Crystal & Symmetry & Case & Method & Remark & Result & experiment \\
\hline
Zn3GeO4 & Cm & at 8 GPa & PBEsol & - & average volume per atom 12 Å^3/atom & - \\
CrNbTe4 & - & sheet & PBE & - & density of states N(E) averaged over approximately E$_{F}$ ± 0.2 eV 0.445 states/eV per atom; spin polarization near E$_{F}$ -17.54 %; highest spin moment of any atom 2.498 Bohr magnetons & - \\
Rb2Pd3Se4 & Fddd & -0.75% biaxial strain in the (001) plane & MACE-MPA-0+D3(BJ) (machine-learned potential) & - & E(ε) − E(0) 0.503 meV/atom; mean in-plane stress σ$_{∥}$ (positive = tensile) -0.419 GPa & - \\
2H-AlN & - & +2.4% [11$\bar{2}$0] uniaxial strain & PBE & - & average strain perpendicular to the loading direction -0.603 % & - \\
Cu2ZnO4 & I41/amd & -1.5% biaxial strain in the (100) plane, other dimensions held & PBEsol & - & E(ε) − E(0) 3.980 meV/atom; mean in-plane stress σ$_{∥}$ (positive = tensile) -3.526 GPa & - \\
trigonal AlBN$_{2}$ & P3m1 & - & PBEsol & without LO-TO splitting & highest optical phonon frequency at Γ 1019 cm^-1 & - \\
alpha-quartz SiO2 & P3221 & +1% biaxial strain in the (0001) plane & r2SCAN+D3(BJ)-ATM & without LO-TO splitting & highest optical phonon frequency at Γ 1162 cm^-1 & unstrained SiO2 (P3221): highest zone-centre phonon = 1157 cm⁻¹ (1.5 K, infrared reflectivity fit) \\
tetragonal ordered InAs$_{0.5}$Sb$_{0.5}$ & P$\bar{4}$m2 & (100) biaxial strain, ε = -2.25% & SCAN & - & theoretical bandgap 0.0 eV & InAs0.5Sb0.5 (alloy, zinc blende, F-43m): band gap = 0.11 eV (film, 5 K, magneto-infrared transmission) \\
rhombohedral Cu$_{3}$TeS$_{3}$Cl & R3m & - & HSE06 & - & theoretical minimum vertical band gap 1.858 eV & - \\
orthorhombic TaW & Cmme & (100) biaxial strain, ε = -0.5% & r2SCAN & - & average volume per atom 17 Å^3/atom & - \\
orthorhombic LiFeNb$_{2}$O$_{6}$ & Pmm2 & pressure: 8 GPa & r2SCAN & - & theoretical bandgap 0.0 eV & - \\
monoclinic Zr$_{6}$Al$_{2}$CO & C2/m & (001) biaxial strain, ε = +2.4% & PBEsol & - & maximum distance from C to its first-shell neighbors 2.310 Å; out-of-plane strain normal to (001) -1.589 % & - \\